Sr3Mg2Al4 (C2/m) by DFT-HSE06 -> calculated VBM–CBM gap 0.00 eV
Zr2Ge (P4/nmm) by DFT-HSE06 -> calculated VBM–CBM gap 0.00 eV
YZnGa3, (100)-oriented film, thickness ≈ 8 Å, Al substituted for the outermost Ga by HSEsol -> calculated VBM–CBM gap 0.00 eV
BaNb2O6 (Pbam), (100) surface, 12.1 Å film by DFT-HSE06 -> calculated VBM–CBM gap 3.73 eV; vs experiment: bulk BaNb2O6 (C2221): band gap = 3.77 eV (powder, diffuse reflectance)
ordered Cd0.5Hg0.5S (Pna21), (100) facet, d_slab = 14.3 Å by DFT-HSE06 -> calculated VBM–CBM gap 1.67 eV
RbMgBi (P4/nmm), (100) facet, d_slab = 12.4 Å by revTPSS -> calculated VBM–CBM gap 0.49 eV
Zr6CuAs2 (P-62m), (10-10) surface, 6.4 Å film by DFT (LDA) -> calculated VBM–CBM gap 0.00 eV
InRhO3 perovskite, (100) facet, d_slab = 10.8 Å by HISS -> calculated VBM–CBM gap 2.69 eV
GaAl2N2P (P3m1), (11-20) facet, d_slab = 5.0 Å by DFT-HSE06 -> calculated VBM–CBM gap 1.75 eV
PaO2 (Fm-3m), (110) surface, 7.6 Å film by DFT-HSE06 -> calculated VBM–CBM gap 0.00 eV
In3GaTeSeS2 (Pm) by DFT-HSE06 -> calculated VBM–CBM gap 1.46 eV
MgZrPtAg (F-43m), (110) facet, d_slab = 4.6 Å by DFT-r2SCAN -> calculated VBM–CBM gap 0.00 eV
Cu2ZnBr4 (I-42m) by HSEsol -> calculated VBM–CBM gap 2.71 eV
AuAg2In (I-4m2), (100) surface, 8.3 Å film by WC -> calculated VBM–CBM gap 0.00 eV
MgCd2S3 (P-3m1), (10-10) surface, 6.5 Å film by DFT-PBEsol -> calculated VBM–CBM gap 0.90 eV
uranium monosilicide (USi) (Pnma) by HISS -> calculated VBM–CBM gap 0.00 eV
HfRh2Al5 (I4/mmm), (100) facet, d_slab = 6.1 Å by DFT-PBEsol -> calculated VBM–CBM gap 0.00 eV
ZrCoC (P-62m), (10-10) facet, d_slab = 5.1 Å by HSE12s -> calculated VBM–CBM gap 0.00 eV
CaSnF6 (Fm-3m), (001) surface, 12.7 Å film by DFT-HSE06 -> calculated VBM–CBM gap 7.36 eV
WAs (Pnma) by DFT-HSE06 -> calculated VBM–CBM gap 0.00 eV
RuIr3 (R-3m), (11-20) surface, 12.1 Å film by DFT-r2SCAN -> calculated VBM–CBM gap 0.00 eV
MgHfSb (Fmmm) by MS-PBEl -> calculated VBM–CBM gap 0.00 eV
YAu2In (P63/mmc), (10-10) surface, 12.2 Å film by DFT (LDA) -> calculated VBM–CBM gap 0.00 eV
LaRhNiSnAs (P4/nmm), (100) facet, d_slab = 8.6 Å by HSEsol -> calculated VBM–CBM gap 0.00 eV